hexagonal ordered In₀.₂₅Al₀.₇₅ (P6̄m2)
functional: DFT-LDA
atomic volume: 18.3 Å3/atom

Cs2SiF6 (Fm-3m)
functional: r2SCAN+D3(BJ)
atomic volume: 19.1 Å3/atom
measured: volume 19.52 Å³/atom (diffraction)

trigonal Hf1 S4 Sn1 (P3m1)
functional: PET-OMat-S+D3(BJ) (machine-learned potential)
atomic volume: 22.2 Å3/atom

tetragonal O2 Sn1 Zn1 (P4mm)
functional: PBE+D3(BJ)
atomic volume: 16.7 Å3/atom

orthorhombic Pt3 Sb2 Zn3 (Pmm2), pressurized to 4 GPa
functional: optB88-vdW
atomic volume: 17.9 Å3/atom

orthorhombic Bi1 Ge2 Sb3 Se8 (C222)
functional: r²SCAN
atomic volume: 26.5 Å3/atom

monoclinic Bi1 Sb3 Se2 Te4 (Cm)
functional: GGA-PBEsol
atomic volume: 30.5 Å3/atom

rhombohedral ordered Na₀.₅Li₀.₅NbO₃ (R3), +0.8% (112̄0) biaxial strain
functional: GGA-PBE
atomic volume: 11.9 Å3/atom

rhombohedral Ge1 Hf2 O8 Zr1 (R3m)
functional: GGA-PBE
atomic volume: 10.7 Å3/atom

Ba3ZrTi2O9 (Cmm2)
functional: GGA-PBEsol
atomic volume: 13.5 Å3/atom

hexagonal Ag2 Au1 In1 (P6̄m2)
functional: GGA-PBEsol
atomic volume: 18.1 Å3/atom

orthorhombic Ta1 Ti1 (Pmm2)
functional: BLYP
atomic volume: 18.3 Å3/atom

α-Si₃N₄
functional: MACE-MPA-0 (machine-learned potential)
atomic volume: 10.6 Å3/atom
measured: volume 10.49 Å³/atom (diffraction)

SrAgOF (P4/nmm), at 2 GPa
functional: WC
atomic volume: 14.9 Å3/atom

hexagonal Nb1 S1 Se1 (P6₃mc)
functional: GFN1-xTB (tight binding)
atomic volume: 16.7 Å3/atom

orthorhombic Ge1 Sb2 Se2 Te2 (Imm2), pressurized to 2 GPa
functional: PET-MAD-S 1.6 (machine-learned potential)
atomic volume: 28.7 Å3/atom

WMo3S8 (Pmm2)
functional: GFN1-xTB (tight binding)
remark: doubtful: it relaxed to a cell whose proportions differ from the given one's by over 8%
atomic volume: 17.6 Å3/atom

orthorhombic Al4 Co2 Mo1 Ti1 (Pmm2)
functional: EAM (force field)
atomic volume: 15.3 Å3/atom

orthorhombic Co3 Fe5 Ni2 (Cmmm), +2% (001) biaxial strain
functional: SevenNet-l3i5 (machine-learned potential)
atomic volume: 11.3 Å3/atom

ThCr2Si2-type BaRu₂As₂, -0.75% (001) biaxial strain
functional: GGA-PBE
atomic volume: 21.6 Å3/atom

orthorhombic Li1 O3 Ta1 (Cmcm), -3% (100) biaxial strain
functional: PET-OMAD-S (machine-learned potential)
atomic volume: 13.4 Å3/atom
measured: unstrained Li1 O3 Ta1 (R3c): volume 10.56 Å³/atom (diffraction)

TiPtSe4 (P-3m1), +2% biaxial strain in the (0001) plane
functional: rev-vdW-DF2
atomic volume: 21.9 Å3/atom

ScB3N4 (Imm2), at 3 GPa
functional: rev-vdW-DF2
atomic volume: 8.4 Å3/atom

rhombohedral Cl6 Cs4 Pb1 (R3̄c), -0.8% (112̄0) biaxial strain
functional: GGA-PBE
atomic volume: 39.7 Å3/atom

orthorhombic Fe2 Mn1 (Cmmm), +0.5% (001) biaxial strain
functional: GGA-PBE
atomic volume: 11.3 Å3/atom

tetragonal Cu4 Ga1 Ni15 (P4/mmm)
functional: GGA-PBE
atomic volume: 11.1 Å3/atom

monoclinic ordered Sn₀.₅Si₁.₅GeC (Cm)
functional: MS2
atomic volume: 15.9 Å3/atom

nevskite (BiSe), +1% (0001) biaxial strain
functional: PBE+D3(BJ)
atomic volume: 29.3 Å3/atom
measured: unstrained BiSe (Fm-3m): volume 26.87 Å³/atom (diffraction)

trigonal C3 Mo1 Ta1 V1 (P3m1)
functional: GGA-PBE
atomic volume: 10.3 Å3/atom

hexagonal Gd2 S1 Se2 (P6̄m2)
functional: MACE-MPA-0 (machine-learned potential)
atomic volume: 30.8 Å3/atom

hexagonal Mo1 Ru1 (P6̄m2), uniaxially strained by +2% along [112̄0]
functional: GGA-PBE
atomic volume: 14.9 Å3/atom

Hf2ZrC2N (P3m1), +2.4% biaxial strain in the (0001) plane
functional: GGA-PBE
atomic volume: 12.9 Å3/atom